DFT results

We ran PBE on the (10-10) surface plane of ZrTi2C3 (P-3m1, no. 164) (film thickness 8.2 Å) and found that its surface formation energy is 3.82 J m-2.

We ran vdW-DF-cx on a (10-10)-cut slab of GaN (approx. thickness 11 Å, Al instead of the outermost Ga) and found that its calculated energy gap is 1.62 eV.

We ran r²SCAN on germanium substituting for aluminum (site 2 of 2) in InAl2N3 (Cmc21, no. 36) (on 1 of 8 sublattice sites) and found that its unit-cell edge length a is 3.229 Å, its unit cell dimension b is 17.35 Å, its cell parameter along the c axis is 5.185 Å, its ⟨d⟩ from the doped site to its 4 NNs is 1.907 Å and its relative variation of the volume per atom is 1.665 %.

We ran r2SCAN+D3(BJ) on a freestanding sheet of InGaTe2 (P63mc, no. 186) (3-layer stack) and found that its cleavage energy E_cl is 0.25 J m-2.

When a freestanding sheet of Ge2SSe (Pmc21, no. 26) (3-layer stack) is calculated with HSE06@PBE, the calculated direct band gap is 1.496 eV. In experiments on bulk Ge2SSe (alloy, Pnma), the smallest direct gap is 1.38 eV (polarised absorption and photoreflectance).

We ran MACE-MPA-0 (machine-learned potential) on PbZnO2 (P3121) and found that its average volume per atom is 16.4 Å^3/atom.

We ran LDA on the (001) surface of MnP-type CrP (Pnma) (11.8 Å film) (remark: doubtful) and found that its DOS within ~0.2 eV of E_F is 1.006 states/eV per atom.

When MnFeNi2 (Pmmm, no. 47) is calculated with MACE-MPA-0 (machine-learned potential) (remark: not the ground state), the formation energy is -0.04 eV per atom.

We ran HSEsol on BaPbTiSnO6 (F-43m, no. 216) and found that its calculated energy gap is 4.22 eV.

When the (11-20) surface plane of wurtzite MgSe (P63mc, no. 186) (film thickness 4.2 Å) is calculated with revTPSS, the electron affinity (EA) is 2.99 eV.

We ran PBEsol on MnFeGa2F10 (C2/m, no. 12) and found that its magnetic moment is 0.64 μB/atom.

When corundum-type In2O3 is calculated with PET-MAD-S 1.6 (machine-learned potential), the average volume per atom is 12.7 Å^3/atom. In experiments on In2O3 (R-3c), the volume is 12.61 Å³/atom (diffraction).

When a sheet of AgCuI2 (P21/m) (2 layers) is calculated with revPBE+D3(BJ), the VBM depth below vacuum is 4.76 eV.

When the (110) surface of HfNiSi (F-43m) (8.1 Å film) is calculated with PBEsol, the electron affinity (EA) is 3.94 eV.

When gallium substituting for zinc in MgZnCl4 (C2/m, no. 12) (with 25% gallium) is calculated with PBE+D3(BJ), the net spin magnetic moment per cell is 1 μ_B and the maximum spin magnetic moment on a single atom is 0.413 μ_B.

When a freestanding sheet of CaBiS2F (P4/nmm, no. 129) (2-layer stack) is calculated with PBE+D3(BJ), the hole effective mass (harmonic mean over directions) is 0.092 m_e.

When the (11-20) surface plane of RuPdSi4 (R-3m, no. 166) (film thickness 6.0 Å) is calculated with PBEsol (remark: doubtful: the cells may differ in a second way, such as a distortion that only some of them made, so their differences needn't come from the stated change), the work function is 4.72 eV.

We ran PBEsol on the (10-10) surface plane of InN (film thickness 9.2 Å) and found that its surface formation energy is 1.35 J m-2.

We ran MACE-MPA-0 (machine-learned potential) on trigonal LiNbO3 and found that its average volume per atom is 11.2 Å^3/atom. Experiment gives LiNbO3 (R3c) a volume of 10.62 Å³/atom (293 K, diffraction).

When Zr substituting for Ti in TiWSi4 (F222) (1 in 6) is calculated with PBEsol, the unit-cell edge length a is 4.674 Å, the unit cell dimension b is 8.233 Å, the cell parameter along the c axis is 8.553 Å, the ⟨d⟩ from the doped site to its 14 NNs is 2.840 Å and the relative variation of the volume per atom is 1.425 %.

We ran WC on TiTaRu2 (P4/mmm) and found that its calculated energy gap is 0.00 eV.

We ran LDA on InGa2Al3N6 (P1, no. 1) and found that its average volume per atom is 11.3 Å^3/atom.

When a freestanding sheet of Al3BP4 is calculated with PET-OMat-S+D3(BJ) (machine-learned potential) (remark: doubtful: the cell and its end members may not have kept one structure), the enthalpy of mixing from the two-dimensional end members BP and AlP of the same structure type is 138.0 meV atom⁻¹.

When a sheet of BiSb3S6 is calculated with PET-MAD-S 1.6 (machine-learned potential), the Γ-point frequency of the computational cell's topmost phonon branch is 347.8 cm-1 and the enthalpy of mixing from the two-dimensional end members Sb2S3 and Bi2S3 of the same structure type is 0.366 meV atom⁻¹.

We ran optB88-vdW on a freestanding sheet of BiSbSTe2 (R3m, no. 160) (2-layer stack) and found that its calculated energy gap is 0.51 eV.

When a (100)-cut slab of Al2O3 (approx. thickness 12 Å, Ga instead of the outermost Al) is calculated with HSE06@PBE, the calculated energy gap is 5.49 eV.

We ran LDA on copper substituting for nickel (9-fold site) in YNiAl (P31m, no. 157) (on 1 of 9 sublattice sites) and found that its DOS within ~0.4 eV of E_F is 0.717 states/eV per atom.

When Si substituting for Al (site 2 of 3) in Na7Al3O8 (P-1) (1 in 6) is calculated with SevenNet-0+D3(BJ) (machine-learned potential), the substitutional energy is 0.21 eV.

We ran PBE+D3 on the (100) surface plane of SrHBr (P4/nmm, no. 129) (film thickness 12.5 Å) and found that its calculated energy gap is 3.77 eV.

When a (100)-cut slab of ScIn3Te4 (approx. thickness 8 Å, Se instead of the outermost Te) is calculated with HSE06, the calculated direct band gap is 1.380 eV.

We ran PBE+D3(BJ) on a freestanding sheet of WMoS4 (Pm, no. 6) (1L) and found that its electron affinity (EA) is 4.03 eV.

We ran PET-OMat-S (machine-learned potential) on indium substituting for hafnium in HfTe2 (P-3m1, no. 164) (on 1 of 9 sublattice sites) (remark: doubtful: it includes the strain energy of another functional's geometry) and found that its substitutional energy is 2.33 eV.